First-principles data

When BiSnHgP (I2$_1$2$_1$2$_1$, No. 24) is calculated with r²SCAN (remark: doubtful: the average over energy may be far from the value at the Fermi level itself, and can even change the other way), the DOS near E$_F$ (about ±0.2 eV) is 0.120 states/eV per atom.
When Al$_4$Pt$_2$Co (R-3m, No. 166) (-1.2% biaxial strain in the (0001) plane) is calculated with LDA, the DOS near E$_F$ (about ±0.2 eV) is 0.188 states/eV per atom.
We ran vdW-DF on MgTiCuIn (P4mm) and found that its DOS near E$_F$ (about ±0.2 eV) is 0.830 states/eV per atom and its average band velocity magnitude at E$_F$ is 2.769 10⁵ m/s.
We ran BEEF-vdW on fluorite-type nickel disilicide and found that its DOS near E$_F$ (about ±0.2 eV) is 0.302 states/eV per atom, its average band velocity magnitude at E$_F$ is 6.935 10⁵ m/s, its intraband plasma frequency ω$_p$ (isotropic average) is 5.699 eV and its ρ × λ (directional average) is 12.41 10⁻¹⁶ Ω m². When it is measured, the plasma energy is 4.6 eV (Drude fit to optical constants).
We ran HSE on Rh2AgGe (P4/mmm) and found that its DOS near E$_F$ (about ±0.2 eV) is 0.398 states/eV per atom and its average band velocity magnitude at E$_F$ is 3.814 10⁵ m/s.
When In$_2$AuPd (P-3m1, No. 164) (+3% biaxial strain in the (0001) plane) is calculated with HSE12, the DOS near E$_F$ (about ±0.2 eV) is 0.334 states/eV per atom, the average band velocity magnitude at E$_F$ is 11.34 10⁵ m/s, the ΔE vs. the undeformed cell is 17.29 meV per atom and the average in-plane stress (tensile positive) is 4.221 GPa.
We ran GGA-PBEsol on hexagonal close-packed ruthenium and found that its DOS near E$_F$ (about ±0.2 eV) is 0.783 states/eV per atom and its average band velocity magnitude at E$_F$ is 6.642 10⁵ m/s.
When InRhPtMg (F-43m, No. 216) is calculated with HSE, the DOS near E$_F$ (about ±0.2 eV) is 0.433 states/eV per atom and the average band velocity magnitude at E$_F$ is 5.556 10⁵ m/s.
When PtSeTe (P-3m1, No. 164) is calculated with vdW-DF-cx, the DOS near E$_F$ (about ±0.2 eV) is 0.406 states/eV per atom.
We ran optPBE-vdW on AlMn$_2$Ge (I4mm, No. 107) (+2% uniaxial strain along [110]) (remark: doubtful: the average over energy may be far from the value at the Fermi level itself, and can even change the other way) and found that its DOS near E$_F$ (about ±0.2 eV) is 0.715 states/eV per atom.
When In$_2$GaAsBi$_2$ (I-4m2, No. 119) (on the lattice of In2GaAsSb2) is calculated with LDA, the DOS near E$_F$ (about ±0.2 eV) is 0.046 states/eV per atom.
When PtPdSe4 (C2/m) (+1.5% biaxial strain in the (100) plane, other dimensions held) is calculated with HSE06+D3(BJ), the DOS near E$_F$ (about ±0.2 eV) is 0.223 states/eV per atom, the ΔE vs. the undeformed cell is 7.033 meV per atom and the average in-plane stress (tensile positive) is 3.858 GPa.
When Sc3Au2Zn (P4/mmm) is calculated with LDA, the DOS near E$_F$ (about ±0.2 eV) is 0.823 states/eV per atom.
When AlV$_3$Nb$_2$ (R-3m, No. 166) (+2.4% biaxial strain in the (11-20) plane) is calculated with HSE, the DOS near E$_F$ (about ±0.2 eV) is 0.772 states/eV per atom, the ΔE vs. the undeformed cell is 11.28 meV per atom and the average in-plane stress (tensile positive) is 4.909 GPa.
We ran MN12-SX on LiIr$_3$ (P4/mmm, No. 123) (remark: doubtful) and found that its DOS near E$_F$ (about ±0.2 eV) is 0.519 states/eV per atom.
When V$_2$Nb$_2$CN$_3$ (P2/m, No. 10) is calculated with GGA-PBEsol, the DOS near E$_F$ (about ±0.2 eV) is 0.445 states/eV per atom, the shear modulus (VRH average) is 190.4 GPa, the Young's modulus (Voigt–Reuss–Hill average) is 479.4 GPa, the Poisson's ratio (Hill) is 0.259, the polycrystalline longitudinal elastic wave velocity v$_l$ is 8.895 km/s and the speed of sound (shear waves, polycrystal) is 5.072 km/s.